First-principles data

| Crystal | Space group | Case | Theory | Remark | Result | experiment |
|---|---|---|---|---|---|---|
| Sr2ZrBiO6 (strontium zirconium bismuth oxide) | P2_1/c, #14 | - | SevenNet-l3i5 (machine-learned potential) | - | volume 15.2 Å³ per atom | - |
| InAlS3 (indium aluminum sulfide) | R3c, #161 | - | MACE-MPA-0 (machine-learned potential) | - | formation energy -0.74 eV per atom | - |
| C3S8 | P-1, #2 | at 4.5 GPa | r2SCAN+rVV10 | - | computed smallest direct gap 1.545 eV | - |
| SnTaMoS6 | P3m1 | at 1.5 GPa | rev-vdW-DF2 | - | density of states within about 0.2 eV of the Fermi level 0.336 states/eV per atom | - |
| Pd2Pt2Si (palladium platinum silicide) | Cmmm, #65 | - | PBEsol+DMFT | - | largest lasting moment of a d shell in the paramagnet 0.029 μB; largest instantaneous moment of a d shell 0.736 μB; mass enhancement of the quasiparticles 1.024 | - |
| Ir7Fe2 intermetallic | P-31m, #162 | - | GGA-PBEsol | not the ground state | lowest optical phonon at the zone centre (negative if imaginary) 89.48 cm⁻¹ | - |
| KNbS3 | Amm2 | - | PET-OMAD-S (machine-learned potential) | - | volume 23.0 Å³ per atom | - |
| Ti7In4 intermetallic | R-3m, #166 | - | MACE-MPA-0 (machine-learned potential) | - | formation energy -0.06 eV per atom | - |
| Hf2Zr2CN3 | P3m1, #156 | ε_biax = +3% in the (0001) plane, all other strains zero | r²SCAN | - | mean distance to the nearest neighbour 2.313 Å; shortest distance from Zr to its first shell of neighbours 2.314 Å; longest distance from Zr to its first shell of neighbours 2.395 Å | - |
| C10H16O5 | P1, #1 | at 1 GPa | rVV10 | without LO-TO splitting | highest zone-center phonon 3323 cm⁻¹ | - |
| spinel GeFe2O4 | - | (111)-plane biaxial strain: -3% | PET-OMat-S (machine-learned potential) | - | volume 10.7 Å³ per atom | unstrained GeFe2O4 (Fd-3m): volume = 10.63 Å³/atom (diffraction) |
| Cs4Li3AgTi2Te8 | C2, #5 | ε_biax = +2% in the (001) plane, all other strains zero | r²SCAN | - | electron effective mass 2.05 electron masses | - |
| Cd3ZnSe3Te | Pmm2, #25 | - | Stillinger-Weber (force field) | - | shear modulus (Hill average) 28.48 GPa; Young's modulus (Hill average) 72.75 GPa; Poisson's ratio (Hill average) 0.277; longitudinal speed of sound in a polycrystal 4.019 km/s; transverse speed of sound in a polycrystal 2.232 km/s; elastic Debye temperature 244.2 K | - |
| In5N2PAs2 | R3m | - | HSE | - | density of states within about 0.2 eV of the Fermi level 0.067 states/eV per atom | - |
| NiVSb2 | P63/mmc | - | MACE-MPA-0 (machine-learned potential) | - | lowest optical phonon at the zone centre (negative if imaginary) 63.28 cm⁻¹ | - |
| MoCr3Al2C2 (molybdenum chromium aluminum carbide) | P3m1, #156 | - | GGA-PBEsol | - | lowest optical phonon at the zone centre (negative if imaginary) 93.25 cm⁻¹ | - |